{"compound": "rhombohedral Al2B6Ru", "space_group": "R-3m, No. 166", "method": "DFT (PBEsol)", "density of electronic states g(E) within roughly 0.4 eV on either side of the Fermi level [states/eV per atom]": 0.405}
{"compound": "cubic FeMn", "space_group": "Pm-3m, No. 221", "method": "MACE-MPA-0 (machine-learned potential)", "formation energy [eV/atom]": 0.05}
{"compound": "monoclinic GeO8Si2Sn", "space_group": "C2, No. 5", "system": "neutral Ge_Si center, 24-atom cell", "method": "PBE0@PBE", "theoretical widest band gap in the vicinity of the Fermi level [eV]": 5.858, "theoretical ε(lowest unoccupied) − ε(highest occupied) [eV]": 5.858}
{"compound": "monoclinic ordered MoS1.5Se0.5", "space_group": "Cm, No. 8", "method": "r2SCAN+D3(BJ)", "lattice parameter a [angstrom]": 12.60, "b [angstrom]": 3.204, "cell length c [angstrom]": 5.545, "crystal density [g/cm³]": 5.502, "average nearest-neighbour interatomic distance [angstrom]": 2.419, "lattice parameter β (conventional cell) [deg]": 98.28}
{"compound": "triclinic Se5Te", "space_group": "P1, No. 1", "method": "DFT-LDA", "average distance between Se and its 2 nearest neighbours [angstrom]": 2.500}
{"compound": "orthorhombic Co4HfSi4Zr", "space_group": "Cmmm, No. 65", "method": "DFT (PBEsol)", "longitudinal sound velocity v_l (polycrystalline) [km s⁻¹]": 6.769, "speed of sound (shear waves, polycrystal) [km s⁻¹]": 3.868, "Debye temperature Θ_D from the average sound velocity [K]": 543.4}
{"compound": "SnSSe", "space_group": "C2/m", "method": "HSE06@PBE", "theoretical band gap [eV]": 1.36, "measured": "SnSSe (alloy, P-3m1): band gap 1.59 eV (nanostructure, diffuse reflectance)"}
{"compound": "CoWP", "space_group": "Pnma", "method": "DFT (PBEsol)", "remark": "doubtful: it includes the strain energy of another functional's geometry", "formation energy [eV/atom]": -0.54}
{"compound": "tetragonal BCLa", "space_group": "I4mm, No. 107", "method": "r2SCAN+SOC", "density of electronic states g(E) within roughly 0.4 eV on either side of the Fermi level [states/eV per atom]": 0.383}
{"compound": "ScInAlN3", "space_group": "P3m1", "system": "(11-20) surface, 6.2 Å film", "method": "DFT (PBE)", "remark": "doubtful: it includes the strain energy of another functional's geometry", "E_surf [J/m^2]": 1.96}
{"compound": "cubic ordered Zn0.75Cd0.25Se", "space_group": "P-43m, No. 215", "method": "HSE06@PBE", "theoretical band gap [eV]": 1.99, "measured": "Zn0.75Cd0.25Se (alloy, F-43m): band gap 2.46 eV (film, 15 K, photoluminescence)"}
{"compound": "rhombohedral ReW3(0001) slab", "space_group": "R-3m, No. 166", "system": "5.4 Å film", "method": "DFT (PBEsol)", "E_surf [J/m^2]": 3.65}
{"compound": "trigonal carborundum", "space_group": "P3m1, No. 156", "system": "N_C center (site 3 of 5), 1 in 20", "method": "PBEsol+D3", "remark": "doubtful", "total spin magnetic moment of the cell [Bohr magnetons]": 0.120, "largest local magnetic moment (spin contribution) [Bohr magnetons]": 0.012}
{"compound": "triclinic GeMoSi5W2", "space_group": "P1, No. 1", "method": "DFT (PBEsol)", "remark": "doubtful: it includes the strain energy of another functional's geometry", "formation energy [eV/atom]": -0.36}
{"compound": "monoclinic BiSb3Se2Te4", "space_group": "Cm, No. 8", "system": "freestanding sheet, 2 layers", "method": "PET-OMat-S+D3(BJ) (machine-learned potential)", "energy of cleavage [J/m^2]": 0.40}
{"compound": "rhombohedral ordered Hg0.5Zn0.5Te(11-20) slab", "space_group": "R3m, No. 160", "system": "4.4 Å film", "method": "DFT (PBEsol)", "theoretical band gap [eV]": 1.71}
{"compound": "monoclinic Pb4SSnTe4", "space_group": "C2/m, No. 12", "method": "DFT (PBEsol)", "excess enthalpy over a mechanical mixture of C2/m Pb4SnTe5 and C2/m Pb4SnS5 [meV/atom]": 13.07}
{"compound": "trigonal molybdenum monophosphide", "space_group": "P3m1, No. 156", "system": "neutral v_P center, under +1.2% of biaxial strain in the (0001) plane, 36-atom cell", "method": "AM05", "density of electronic states g(E) within roughly 0.4 eV on either side of the Fermi level [states/eV per atom]": 0.529}
{"compound": "monoclinic HfN6Nb2Ta3", "space_group": "Cm, No. 8", "method": "SevenNet-0 (machine-learned potential)", "cell volume per atom [A^3/atom]": 11.1}
{"compound": "triclinic CdMg6S8Zn", "space_group": "P-1, No. 2", "method": "DFT (PBEsol)", "remark": "doubtful: it relaxed to a cell whose proportions differ from the given one's by over 8%", "conduction-band effective mass [m0]": 0.33}
{"compound": "rhombohedral AlInO6Sc2", "space_group": "R3, No. 146", "system": "Mg_Sc center (site 1 of 2), 1 in 8", "method": "DFT (PBEsol)", "total spin magnetic moment of the cell [Bohr magnetons]": 0.998, "largest local magnetic moment (spin contribution) [Bohr magnetons]": 0.063}
{"compound": "LaYGeO5", "space_group": "Pc", "system": "F substituting for O (site 4 of 10), 1 in 20", "method": "DFT (PBE)", "lattice parameter a [angstrom]": 9.776, "b [angstrom]": 7.186, "cell length c [angstrom]": 6.995, "average distance from the dopant site to its nearest neighbor [angstrom]": 2.227, "change in cell volume per atom [%]": 2.154}
{"compound": "Mg3Br5Cl", "system": "sheet", "method": "hybrid DFT (HSE06)", "theoretical band gap [eV]": 6.19}
{"compound": "rocksalt lead monoselenide(110) slab", "system": "10.9 Å film", "method": "DFT (PBEsol)", "E_vac − E_VBM [eV]": 4.54}